Simulation summary

Al₂GaNP₂ (100) (I-4m2), 7.3 Å film
functional: HSE06@PBE
calculated band gap: 1.66 eV

ordered As₂Se₁.₅S₁.₅, two-dimensional structure
functional: WC
calculated band gap: 1.95 eV

AlGa₂As₃ (I-4m2)
functional: LAK
remark: doubtful: the result may owe much to the strain of another method's geometry
calculated band gap: 1.50 eV

ZrTaCN (110) (P4/mmm), 4.5 Å film
functional: GGA-PBEsol
calculated band gap: 0.00 eV

In2ScAlN4 (P2/m)
functional: PW91
calculated band gap: 0.75 eV

As₂O₃ (P2₁/c), two-dimensional structure, 1 layer
functional: r2SCAN+rVV10
calculated band gap: 4.33 eV
expt.: bulk As2O3 (phase not stated): band gap 4.0 eV

rock-salt CaO (001) (Fm-3m), 14.3 Å film
functional: HSE06@PBE
calculated band gap: 4.34 eV
expt.: bulk CaO (Fm-3m): band gap 6.9 eV (direct, optical)

wolframite-type WMgO₄
functional: HSE
calculated band gap: 4.75 eV
expt.: band gap 4.06 eV (wolframite, direct, optical absorption)

FeSi-type ZrSb (001), 11.2 Å film
functional: GGA-PBEsol
calculated band gap: 0.00 eV

ilmenite-type SnZnO₃
functional: HSE06@PBE
calculated band gap: 2.98 eV
expt.: optical gap 3.7 eV (at an unstated temperature, by optical absorption)

1T-HfSe2 (P-3m1)
functional: LAK
calculated band gap: 0.76 eV
expt.: band gap 1.13 eV (CdI2 type, indirect, optical absorption)

Sn₃S₅Se (R3), two-dimensional structure, 3 layers
functional: HSE06@PBE
calculated band gap: 1.96 eV

Mg4SiGe (R-3m), (11-20) surface, 11.2 Å film
functional: r2SCAN+D3(BJ)
calculated band gap: 0.51 eV

AlSc₂Ga₃P₅N (P31m)
functional: r2SCAN+rVV10
calculated band gap: 0.59 eV

InKS₂ (110) (I-42d), 5.1 Å film
functional: HSE06@PBE
calculated band gap: 3.80 eV

ordered W₀.₅Mo₀.₅S₂ (Pmma), two-dimensional structure, 3 layers
functional: HSE
calculated band gap: 1.59 eV
expt.: W0.5Mo0.5S2 (alloy, P63/mmc): band gap 2.2 eV (1 layer, 300 K, scanning tunnelling spectroscopy)

ordered AlP₀.₅As₀.₅ (110) (Pmn2₁), 13.6 Å film
functional: GGA-PBEsol
calculated band gap: 1.51 eV

ZnCdPb₂SnSe₅ (Cm)
functional: HSE06@PBE
calculated band gap: 0.84 eV

PtSnS₄ (P2/m), two-dimensional structure, 2 layers
functional: LDA (VWN)
calculated band gap: 1.13 eV

PbFCl-type CaHBr, two-dimensional structure, 1 layer
functional: r2SCAN+D3(BJ)
calculated band gap: 4.70 eV

half-Heusler SnAuSc (110), 6.9 Å film
functional: HSE
calculated band gap: 0.00 eV

ZrSnS2Te2, sheet
functional: GGA-PBE
calculated band gap: 0.00 eV

Li2ScBiS4 (C2/m)
functional: HSEsol
calculated band gap: 2.45 eV

β-Si₃N₄ (0001) (P6₃/m), 5.8 Å film
functional: PBE+D3(BJ)
calculated band gap: 2.55 eV
expt.: bulk Si3N4 (amorphous): band gap 5.0 eV (approximate value)

AlYO₃ (R-3c)
functional: GGA-PBEsol
calculated band gap: 4.98 eV

AlMn₂Sb (P2₁)
functional: GGA-PBE
calculated band gap: 0.00 eV

ilmenite NaSbO3 (R-3)
functional: GGA-PBE
calculated band gap: 2.64 eV
expt.: band gap 3.6 eV (ilmenite)

PtNiGe2 (Pmc21)
functional: GGA-PBEsol
calculated band gap: 0.00 eV

ordered SnS₀.₅Te₀.₅ (010) (Cm), 8.5 Å film
functional: GGA-PBEsol
calculated band gap: 0.66 eV

rhombohedral Al₄C₃
functional: HSE06+D3(BJ)
calculated band gap: 2.19 eV
expt.: band gap 2.3 eV (single crystal, optical absorption)

Ge₄H, two-dimensional structure, with F for the outermost H
functional: HSE
calculated band gap: 0.84 eV

ThAgPO, (100) film, about 8 Å thick (on the ordered crystal's own axes), with Zr for the outermost Th
functional: HSE
calculated band gap: 0.67 eV